First-principles data

PBE run on rock-salt ZrC (Fm-3m) finished: V/N = 13.1 Å^3/atom; vs lab value: volume = 12.98 Å³/atom (298 K, diffraction)
PET-OMat-S (machine-learned potential) run on Fe4Co3Ni (P4/mmm, #123) finished: bulk elastic modulus = 168 GPa
PBE run on ordered Si0.5Ge0.5 (C2/m, #12) finished: theoretical energy gap = 0.53 eV; vs lab value: Si0.5Ge0.5 (alloy, amorphous): optical gap = 1.43 eV (film, hydrogenated a-Si,Ge:H, about 50 at.% Ge, magnetron sputtered, Tauc plot)
HSEsol run on ordered Sn0.5Ge0.5S0.5Se1.5 (Pm, #6) (remark: doubtful: the step to a band edge, which was taken from another method's bands, may not hold here) finished: theoretical minimum vertical band gap = 0.699 eV
revPBE+D3 run on wurtzite CdSe (P63mc, #186) finished: Voigt–Reuss–Hill shear modulus = 10.70 GPa, VRH-averaged elastic modulus E = 29.99 GPa, C11 = 65.22 GPa, C12 = 46.60 GPa, C13 = 40.34 GPa; vs lab value: shear modulus = 15.29 GPa (polycrystal, 295 K, from pulse-echo speeds of sound), Young's modulus = 41 GPa (polycrystal, 298 K), C11 = 74.1 GPa (hexagonal, single crystal, constant electric field), C12 = 45.2 GPa (hexagonal, point group 6mm, single crystal), C13 = 39.3 GPa (hexagonal, single crystal, constant electric field)
PET-MAD-S 1.6 (machine-learned potential) run on ordered Ga0.6Al0.4N (I-4m2, #119) finished: V/N = 11.0 Å^3/atom
PBEsol run on Cu4SnAs (P4mm, #99) finished: mass density = 8.454 g/cm³, average nearest-neighbor distance = 2.517 Å, cell parameter a = 3.817 Å, cell parameter along the c axis = 6.038 Å, avg. NN distance at the Sn site (9 neighbors) = 2.683 Å
r2SCAN run on Tl2ZnTiS4 (C2/m, #12) finished: heat of formation = -0.92 eV per atom